Formula, Symmetry, Case, Theory, Remark, Net magnetic moment [μB/atom], observed
monoclinic Ba2V3O9, "P21, no. 4", -1% biaxial strain in the (001) plane, r²SCAN, -, 0.1, -
cubic MnFe2Sn, "Fm-3m, no. 225", -, r²SCAN, not the ground state, 2.0, "MnFe2Sn (P63/mmc): saturation moment per atom = 1.468 μB (polycrystal, 10 K)"
hexagonal MnPtGa, "P63/mmc, no. 194", -, LDA, -, 1.2, "saturation moment per atom = 1.1 μB (single crystal, 2 K, SQUID-VSM magnetometry)"
cubic BaSrIrNiO6, "F-43m, no. 216", -, PBEsol+SOC, -, 0.4, -
Mo2SnS6, P-3m1, on the lattice of Hf2SnS6, rVV10, -, 0.4, -
rhombohedral Gd2Ir3Ga, "R-3m, no. 166", -, HSE06, -, 2.4, -
rhombohedral MgLu2IrO6, "R-3, no. 148", on the lattice of MgLu2CoO6, r²SCAN, -, 0.1, -
cubic NiCu, "Pm-3m, no. 221", -, mBEEF, -, 0.2, -
tetragonal iron monophosphide, "I41md, no. 109", -, PBEsol, -, 0.6, -
trigonal RuCo3Ni2, "P3m1, no. 156", -, r2SCAN+SOC, -, 1.2, -
rhombohedral Cd2Fe3Si, "R-3m, no. 166", +0.8% biaxial strain in the (0001) plane, LDA, -, 0.9, -
cubic NiZrF6, "Fm-3m, no. 225", +1.5% biaxial strain in the (001) plane, AM05, -, 0.2, -
orthorhombic ordered YCo2Si0.5Ge0.5As, "Amm2, no. 38", -, r²SCAN, -, 0.3, -
PtMn, Pm-3m, -, r2SCAN+SOC, not the ground state, 2.3, -
orthorhombic MnZn5, "Cmmm, no. 65", -, LDA, -, 0.4, -
rhombohedral CrSnS2, "R-3m, no. 166", -, AM05, not the ground state, 0.7, -
Co2FeAl, Fm-3m, -, HSE06, -, 1.3, "saturation moment per atom = 1.32 μB (low temperature compared to Tc, SQUID magnetometry)"
orthorhombic Ta2NbVS8, "Pmm2, no. 25", -, r2SCAN+SOC, -, 0.1, -
tetragonal La2Mn2O3Te2, "I4/mmm, no. 139", -, HSE06, -, 0.0, -
orthorhombic MnPt2, "Immm, no. 71", -, LDA, not the ground state, 1.1, -
trigonal Fe3MoAl2, "P3m1, no. 156", -, PBEsol, -, 0.8, -
rhombohedral titanium trichloride, "R-3, no. 148", at 3 GPa, HSE06+D3(BJ), -, 0.2, -
hexagonal Hf2TiMnAl3, "P6mm, no. 183", -, r2SCAN+rVV10, doubtful, 0.3, -
Co4Al2InGe, Pmmm, -, LDA, -, 0.1, -
orthorhombic TiPdIn, "Cmcm, no. 63", on the lattice of HfPdIn, r²SCAN, -, 0.2, -
cubic ZnNi2Sb, "Fm-3m, no. 225", on the lattice of MgNi2Sb, r²SCAN, -, 0.0, -
cubic Gd3ScO, "Pm-3m, no. 221", at 3 GPa, WC, not the ground state, 4.3, -
tetragonal MnCo2Ga3, "P4/mmm, no. 123", -, vdW-DF-cx, -, 0.4, -
B2 MnZn, -, on the lattice of MnAl, LDA, -, 1.3, -
orthorhombic MnFeB2, "Amm2, no. 38", +3% biaxial strain in the (001) plane, LDA, -, 0.8, "unstrained MnFeB2 (alloy, Pnma): saturation moment per atom = 0.6816 μB (magnetometry)"
tetragonal Mn2RhGe, "P4/mmm, no. 123", -, PBEsol, -, 1.3, -
triclinic MoN2F4, "P-1, no. 2", -, HISS, -, 0.3, -